Computed values

phenacite (Be₂SiO₄) | B3LYP | calculated Eg^dir 8.25 eV; vs observed: band gap 8.5 eV (single crystal, 300 K, estimate from VUV reflection and luminescence excitation spectra)
GdPd [Cmcm] | r2SCAN+rVV10 | mean atomic volume 22.5 Å³/atom; vs observed: volume 22.41 Å³/atom (diffraction)
Pd₃Si [#62] | r²SCAN | mean atomic volume 14.6 Å³/atom
Mg7Si4O14(OH)2 [C2] | HSE06 | E_form -2.70 eV/atom
PbB4O7 [Pmn21] | r2SCANh | calculated Eg^dir 6.26 eV
LiCaAlF6 [P-31c] | rVV10 | elastic stiffness c33 107 GPa | elastic stiffness c44 52.0 GPa | elastic stiffness c66 38.0 GPa
NaOsO₃ [#62] | rVV10 | unit-cell parameter a 5.442 Å | cell length b 7.646 Å | unit cell dimension c 5.373 Å; vs observed: a = 5.338, b = 5.383, c = 7.582 Å (orthorhombic perovskite, single crystal, Pbnm setting, single-crystal XRD, on the paper's own axes)
half-Heusler HfPdSn [#216] | revPBE+D3 | unit-cell parameter a 6.280 Å; vs observed: a = 6.299 Å (diffraction)